First-principles data

Crystal, Space group, Case, Method, Result, lab value
ordered Sc0.5In0.5N, "R-3m, No. 166", -, PBEsol, C33 358.9 GPa; C44 86.02 GPa; reciprocal of the direction-averaged inverse hole effective mass 0.401 m_0, -
Sm-type lithium metal, -, -, PBEsol, C33 29.23 GPa; C44 5.09 GPa; v_L (polycrystal) 5.879 km s⁻¹, "Li (Im-3m): longitudinal speed of sound 5.27 km/s (polycrystal, 295 K, ultrasonic pulse-echo)"
ZrS2 (zirconium(IV) sulfide), "P-3m1, No. 164", -, vdW-DF-C09, C33 53.96 GPa; C44 16.68 GPa; isotropic Poisson ratio (VRH) 0.213, -
Cd2SeTe, P-4m2, -, LDA, C33 64.60 GPa; C44 19.69 GPa, -
Cd2 Hg1 S2 Se1, "P3m1, No. 156", -, r²SCAN, C33 88.53 GPa; C44 13.42 GPa; isotropic Poisson ratio (VRH) 0.374; v_L (polycrystal) 3.637 km s⁻¹; shear sound speed (polycrystalline) 1.630 km s⁻¹; Debye temperature (elastic) 182.9 K, -
chalcopyrite ZnSnAs2, I-42d, -, r²SCAN, C33 96.53 GPa; C44 47.53 GPa; isotropic Poisson ratio (VRH) 0.257; v_L (polycrystal) 4.493 km s⁻¹; shear sound speed (polycrystalline) 2.569 km s⁻¹; Debye temperature (elastic) 289.8 K, "transverse speed of sound 2.49 km/s, Debye temperature 271 K (from data near 4 K, thermal conductivity)"
Al1 As3 In2, "P3m1, No. 156", -, r²SCAN, C33 124.3 GPa; C44 29.05 GPa; isotropic Poisson ratio (VRH) 0.276; Vickers hardness (empirical model) 5.015 GPa; v_L (polycrystal) 4.623 km s⁻¹; shear sound speed (polycrystalline) 2.571 km s⁻¹, -
CsI (cesium iodide), "P63/mmc, No. 194", at 1 GPa, PBE+D4, C33 23.42 GPa; C44 10.95 GPa, -